Computed values

PET-OMAD-S (machine-learned potential) gives ordered SrZn0.5Hg1.5Al2 [#38] a cell volume per atom of 22.1 Å³/atom.
DFT (r2SCAN) gives La2AuNi2 [Immm] a cell volume per atom of 20.9 Å³/atom.
DFT (PBEsol) gives Se2 Te1 Zn3 [#44] (+1.5% equibiaxial strain in (001)) a cell volume per atom of 24.4 Å³/atom.
SevenNet-l3i5 (machine-learned potential) gives NaGaSn [P63/mmc] (remark: doubtful: it relaxed to a cell whose proportions differ from the given one's by over 8%) a cell volume per atom of 27.9 Å³/atom.
PET-OMat-S (machine-learned potential) predicts that PdCoO2 delafossite (uniaxial [0001] strain of +1.5%) has a cell volume per atom of 10.6 Å³/atom.
DFT (LDA) predicts that Ti3W2 [R-3m] has a cell volume per atom of 15.5 Å³/atom.
PET-MAD-S 1.6 (machine-learned potential) predicts that Y2PtCu [P4/mmm] has a cell volume per atom of 20.9 Å³/atom.
hybrid DFT (HSE06) predicts that NaCl-type tin selenide (uniaxial [110] strain of +2.4%) has a cell volume per atom of 27.3 Å³/atom. Measurements on unstrained SnSe (Fm-3m) find a volume of 27.27 Å³/atom (diffraction).
DFT (PBEsol) gives Au1 Ir1 Sn4 [#123] a cell volume per atom of 22.9 Å³/atom.
DFT (PBEsol) gives ordered Hf0.5Zr0.5SiO4 [#82] a cell volume per atom of 9.7 Å³/atom.
HISS gives Ga5As3Sb2 [R3m] a cell volume per atom of 24.7 Å³/atom.
DFT (r2SCAN) predicts that In7PAs6 [R3m] has a cell volume per atom of 28.1 Å³/atom.
DFT (r2SCAN) gives Ni7 Pt1 [#225] a cell volume per atom of 11.3 Å³/atom.
BEEF-vdW predicts that ordered Cd0.25Zn0.75Se0.25Te0.75 [#160] (at 2 GPa) has a cell volume per atom of 29.0 Å³/atom.
MACE-MPA-0 (machine-learned potential) predicts that ordered TiMoGe0.5Si0.5 [#99] has a cell volume per atom of 15.7 Å³/atom.
hybrid DFT (HSE06) predicts that Ce1 Ga6 Ir2 La1 [#38] has a cell volume per atom of 19.5 Å³/atom.